Computed values

r²SCAN predicts that ZnSiP2 [P-4m2] has a Γ-point frequency of the computational cell's topmost phonon branch of 512.1 cm-1. HSE gives YZn2AlGa [F222] a calculated band gap Eg of 0.00 eV. MACE-MPA-0 (machine-learned potential) gives AlCd2LiO4 [I-42m, No. 121] a formation energy from the elements of -1.96 eV atom⁻¹. r²SCAN gives Al2Ga3LuP6 [P3m1, No. 156] a formation energy from the elements of -0.66 eV atom⁻¹. DFT-LDA predicts that CoFe3Pt2 [P4/mmm, No. 123] has a net magnetization of 1.73 μB per atom. HSE predicts that NbRuRhAl [I-4m2] (on the lattice of NbRuNiAl) has a calculated band gap Eg of 0.00 eV. GGA-PBEsol gives GeMoO2 [C2/m, No. 12] (-2% biaxial strain in the (010) plane) a lowest q = 0 optical phonon frequency ν_opt (minus sign if imaginary) of 68.24 cm-1. GGA-PBEsol gives Al2PtRu [Fm-3m, No. 225] a K0 of 220 GPa. GGA-PBEsol predicts that CrRu6Ti [P4/mmm, No. 123] has a formation energy from the elements of -0.05 eV atom⁻¹. r²SCAN gives CoF6Sn [R-3, No. 148] an atomic volume of 13.3 Å^3/atom. When it is measured, the volume is 13.65 Å³/atom (diffraction). GGA-PBEsol predicts that V3Se [Pm-3n] (on the lattice of Nb3Se) has an average nearest-neighbor distance of 2.624 Å and a ⟨d⟩ from the V site to its 14 NNs of 2.962 Å. r²SCAN predicts that AuGa3Sc3Si2 [P-62m, No. 189] has a DOS within ~0.2 eV of EF of 0.515 states/eV per atom. GGA-PBEsol gives Ge3STe2 [Cm, No. 8] a lowest q = 0 optical phonon frequency ν_opt (minus sign if imaginary) of 51.32 cm-1. DFT-LDA predicts that As4Ca3Cd2 [C2/m, No. 12] has a DOS within ~0.2 eV of EF of 0.135 states/eV per atom. PET-OMat-S (machine-learned potential) gives MgS2Te2Zn3 [C2, No. 5] a lowest q = 0 optical phonon frequency ν_opt (minus sign if imaginary) of 66.09 cm-1. GGA-PBEsol predicts that SrZnSeO5 [C2/c] (remark: doubtful) has a one-third of the trace of the high-frequency dielectric tensor of 4.746 and a direction-averaged n(0) of 2.179.